First-principles data

hybrid DFT (HSE06) gives Hg2SO4 [C2] a calculated smallest direct gap of 3.57 eV, a volumetric mass density of 6.30 g cm⁻³ and an E_compound − E_competing phases of 20 meV per atom.

hybrid DFT (HSE06) gives hexagonal BeCsAs [P63/mmc] a calculated smallest direct gap of 1.38 eV.

hybrid DFT (HSE06) gives tetragonal PdCaF4 [I4/mcm] a calculated smallest direct gap of 3.43 eV.

hybrid DFT (HSE06) gives GaAlF4 [P4/mmm] a calculated smallest direct gap of 5.03 eV.

hybrid DFT (HSE06) predicts that orthorhombic LaLiGeS4 [Ama2] has a calculated smallest direct gap of 3.10 eV.

hybrid DFT (HSE06) predicts that orthorhombic HgLuSeBr [Cmcm] has a calculated smallest direct gap of 1.49 eV.

HSE06+D3 gives orthorhombic Ga11Cu7S20 [P222] a calculated smallest direct gap of 2.06 eV, a volumetric mass density of 4.25 g cm⁻³ and an E_compound − E_competing phases of 42 meV per atom.

r2SCAN+rVV10 gives trigonal GeTe3I2 [P-3m1] a calculated smallest direct gap of 1.03 eV.

HSE06+D3 gives Hg3HfCl6 [R-3] a calculated smallest direct gap of 3.29 eV and a volumetric mass density of 5.92 g cm⁻³.

hybrid DFT (HSE06) gives orthorhombic SnRb2Br4 [Cmce] a calculated smallest direct gap of 1.73 eV.

hybrid DFT (HSE06) predicts that NaGaO2 [Pna21] has a calculated smallest direct gap of 4.65 eV, a volumetric mass density of 3.91 g cm⁻³ and an E_compound − E_competing phases of -136 meV per atom. As measured, it has a density of 3.91 g/cm³ (β-NaFeO2 type).

hybrid DFT (HSE06) predicts that tetragonal ZrRb2As2 [I-42d] has a calculated smallest direct gap of 1.63 eV.

hybrid DFT (HSE06) gives cubic ordered Cd0.25Zn0.75S [P-43m] a calculated smallest direct gap of 2.94 eV. Experiment gives Cd0.25Zn0.75S (alloy, P63mc) a band gap of 3.2 eV (film, optical absorption).

hybrid DFT (HSE06) gives triclinic CsGeTaS5 [P1] a calculated smallest direct gap of 2.19 eV and a calculated fundamental gap including spin–orbit effects of 2.13 eV. Experiment gives CsGeTaS5 (triclinic) a band gap of 1.99 eV.

hybrid DFT (HSE06) predicts that β-Ga2Se3 [Cc] has a calculated smallest direct gap of 2.14 eV. Experimentally, it has a band gap of 2.28 eV (optical absorption edge).

hybrid DFT (HSE06) predicts that rhombohedral ZnNdPO [R-3m] (remark: 4f levels left out) has a calculated smallest direct gap of 1.94 eV.

hybrid DFT (HSE06) predicts that triclinic S3O8 [P1] has a calculated smallest direct gap of 6.13 eV.

hybrid DFT (HSE06) predicts that rhombohedral PZO [R-3] has a calculated smallest direct gap of 4.76 eV.

hybrid DFT (HSE06) predicts that Hg2ZrF8 [I-42m] has a calculated smallest direct gap of 4.96 eV.

hybrid DFT (HSE06) predicts that anti-CdCl2-type caesium oxide has a calculated smallest direct gap of 2.92 eV. Experiment gives Cs2O (R-3m) a smallest direct gap of 2.2 eV (powder, 4.2 K, optical absorption).

hybrid DFT (HSE06) predicts that orthorhombic Ga2InP4H3 [Cmc21] has a calculated smallest direct gap of 2.16 eV, a volumetric mass density of 3.42 g cm⁻³ and an E_compound − E_competing phases of 76 meV per atom.

hybrid DFT (HSE06) predicts that orthorhombic germanium dichloride [Pbcn] has a calculated smallest direct gap of 3.54 eV.

hybrid DFT (HSE06) predicts that orthorhombic TaLiCs2S4 [Fddd] has a calculated smallest direct gap of 3.76 eV and a volumetric mass density of 3.59 g cm⁻³.

r2SCANh gives tetragonal Ba2OTe [I-42d] a calculated smallest direct gap of 3.34 eV and a volumetric mass density of 5.20 g cm⁻³. Measurements on Ba2OTe (P4/nmm) find an optical gap of 3.0 eV (approximate value).

hybrid DFT (HSE06) gives orthorhombic ordered BaZr0.5Ti0.5O3 [Amm2] a calculated smallest direct gap of 4.69 eV.

hybrid DFT (HSE06) predicts that Cs2NaBiBr6 [P-3m1] has a calculated smallest direct gap of 4.12 eV.

hybrid DFT (HSE06) gives monoclinic silver bismuth tetraiodide [P2/m] a calculated smallest direct gap of 1.90 eV. In the lab, AgBiI4 (alloy, Fd-3m) shows a smallest direct gap of 1.8 eV (film, UV-vis absorption).

hybrid DFT (HSE06) gives cubic Na3HS [Pm-3m] a calculated smallest direct gap of 4.41 eV.

hybrid DFT (HSE06) gives rhombohedral Bi2PbS4 [R-3m] a calculated smallest direct gap of 1.34 eV and a calculated fundamental gap including spin–orbit effects of 0.72 eV.

hybrid DFT (HSE06) predicts that Tl2TiO3 [Pnma] has a calculated smallest direct gap of 2.69 eV and a calculated fundamental gap including spin–orbit effects of 2.47 eV.

hybrid DFT (HSE06) gives orthorhombic CuSm2RbS4 [Cmcm] (remark: 4f levels left out) a calculated smallest direct gap of 1.94 eV.

hybrid DFT (HSE06) gives trigonal TcLuSrH6 [P3m1] a calculated smallest direct gap of 2.09 eV.